| crystal | symmetry | method | length of lattice vector a [Å] | lattice constant b [Å] | cell length c [Å] | mass per unit volume [g/cc] | average nearest-neighbor distance ⟨dNN⟩ [Å] | conventional-cell β [deg] | lab value |
|---|---|---|---|---|---|---|---|---|---|
| CaV2O6 (calcium vanadium oxide) | C2/m, #12 | r2SCAN meta-GGA | 10.12 | 3.642 | 7.141 | 3.090 | 1.781 | 103.6 | a = 10.049, b = 3.671, c = 7.033 Å (powder XRD, on the paper's own axes) |